DFT results

1. SnSi5N8 [I-4], on the lattice of GeSi5N8: GW (G0W0 from r²SCAN) calculated band gap E$_{g}$ 5.20 eV
2. trigonal RuK$_{2}$F$_{6}$ [P-3m1]: CHGNet 0.3.0 (machine-learned potential) average volume per atom 15.6 Å^3/atom
3. tetragonal Ga$_{2}$Hf$_{6}$C [P4/mmm]: GGA-PBEsol lowest optical phonon frequency at Γ (imaginary shown as negative) 77.10 cm^-1
4. LaAlO3 [Imma], on the lattice of LaVO3: PET-OMat-S (machine-learned potential) bulk modulus K 101 GPa; vs measured: unstrained LaAlO3 (rhombohedral perovskite, R-3c): bulk modulus 177 GPa (XRD)
5. tetragonal Al$_{4}$CuIr$_{3}$ [P4/mmm]: DFT-LDA calculated band gap E$_{g}$ 0.00 eV
6. Fe2ZnSi [P4/mmm]: PBEsol+DMFT largest long-lived d-shell local moment in the paramagnetic state 0.525 μ_B, maximum short-time (τ = 0) d-shell moment 1.705 μ_B, ratio of the quasiparticle effective mass to the band mass 1.666
7. monoclinic Sr$_{6}$SSe$_{3}$Te$_{2}$ [C2/m]: HSE (remark: doubtful: two programs disagree under PBEsol) calculated band gap E$_{g}$ 2.67 eV
8. tetragonal NiAg$_{8}$ [I4/mmm], -1.5% equibiaxial strain in (001): EAM (force field) average volume per atom 16.4 Å^3/atom
9. tetragonal Sn$_{2}$Au$_{3}$Co$_{3}$ [P-4m2]: GGA-PBEsol (remark: doubtful) ΔH$_{f}$ 0.10 eV per atom
10. cubic SnInCu [F-43m]: GGA-PBEsol near-Fermi-level density of states (DOS, window half-width ≈ 0.2 eV) 0.363 states/eV per atom, average band velocity magnitude at E$_{F}$ 11.74 10⁵ m/s, G$_{H}$ 25.44 GPa, VRH Young's modulus 68.42 GPa, C11 113.5 GPa, C12 53.30 GPa
11. monoclinic PtS$_{2}$F$_{2}$ [C2/m], under 4.5 GPa: rev-vdW-DF2 near-Fermi-level density of states (DOS, window half-width ≈ 0.2 eV) 0.439 states/eV per atom
12. monoclinic AlIn$_{4}$P$_{3}$SbAs [Cm], P1 ordering, 67% unlike pairs: PET-MAD-S 1.6 (machine-learned potential) E − E(Cm ordering) 4.696 meV atom⁻¹
13. monoclinic ordered Ge$_{1.5}$Si$_{1.5}$N$_{4}$ [C2], fixed Sn$_{3}$Si$_{3}$N$_{8}$ cell: r²SCAN (remark: doubtful) reciprocal of the direction-averaged inverse hole effective mass 1.460 m_0
14. Sc3PtMn2 [P4/mmm]: r²SCAN ΔH$_{f}$ -0.51 eV per atom
15. In3Ga4P4As3 [R3m], -3% biaxial strain in the (0001) plane: GGA-PBEsol (remark: doubtful: the gap is so narrow that the bands may be crossed or inverted) calculated band gap E$_{g}$ 0.06 eV
16. orthorhombic Sn$_{2}$W [Fddd]: SevenNet-0 (machine-learned potential) (remark: without LO-TO splitting) highest phonon wavenumber at q = 0 (without LO–TO splitting) 193 cm^-1
17. trigonal Ru$_{3}$Mo$_{2}$ [P3m1], [0001] axis strained uniaxially by -0.75%: r²SCAN average volume per atom 14.4 Å^3/atom
18. MnPtP [P4/nmm]: r²SCAN+rVV10 near-Fermi-level density of states (DOS, window half-width ≈ 0.2 eV) 0.308 states/eV per atom, spin polarisation near the Fermi level 58.16 %, largest local magnetic moment (spin contribution) 4.015 μ_B
19. trigonal PdPt$_{2}$Se$_{6}$ [P-31c]: HSE06+D3(BJ) (remark: doubtful: it includes the strain energy of another functional's geometry) E − E(P-31m order, 67% unlike pairs) 3.801 meV atom⁻¹
20. monoclinic ZnCuP$_{2}$O$_{7}$ [C2/c]: AK13 magnetic moment per atom 0.09 μB/atom
21. orthorhombic PbGe$_{2}$SSe$_{2}$ [Imm2]: HSE calculated band gap E$_{g}$ 0.73 eV
22. orthorhombic CuAuPtSc [Pmmm], +2.25% equibiaxial strain in (001): r²SCAN (remark: doubtful) near-Fermi-level density of states (DOS, window half-width ≈ 0.2 eV) 0.573 states/eV per atom
23. CaScPb6 [P4/mmm]: r²SCAN average volume per atom 28.5 Å^3/atom
24. trigonal Bi$_{4}$As$_{2}$Se$_{3}$ [P-3m1]: r²SCAN+D3(BJ) average volume per atom 27.9 Å^3/atom
25. tetragonal PdPt$_{5}$Ta$_{4}$ [P4/mmm], [100] axis strained uniaxially by +1.5%: GGA-PBEsol (remark: doubtful) strain energy 3.538 meV atom⁻¹
26. trigonal Ni$_{2}$LaMgAs$_{2}$ [P-3m1]: HSE average volume per atom 17.1 Å^3/atom
27. orthorhombic Cu$_{2}$La$_{2}$O$_{5}$ [Pbam], -1.6% equibiaxial strain in (100): HSE near-Fermi-level density of states (DOS, window half-width ≈ 0.4 eV) 0.181 states/eV per atom, strain energy 3.079 meV atom⁻¹, half-trace of the in-plane stress tensor (compression negative) -2.393 GPa
28. VCoNiSi3 [R3m], +1.5% uniaxial strain along [1-100]: SevenNet-0 (machine-learned potential) average volume per atom 13.4 Å^3/atom
29. rhombohedral Ag$_{2}$ScNaCl$_{6}$ [R3], under 6 GPa: HSE calculated minimum direct energy gap 4.633 eV
30. hexagonal Ag$_{3}$Dy$_{3}$Si$_{2}$Ge [P-62m]: GGA-PBEsol magnetic moment per atom 1.61 μB/atom
31. NiHg3 [Pm-3m]: LDA (VWN) calculated band gap E$_{g}$ 0.00 eV
32. rhombohedral La$_{2}$MgSiS$_{6}$ [R-3]: r²SCAN average volume per atom 20.8 Å^3/atom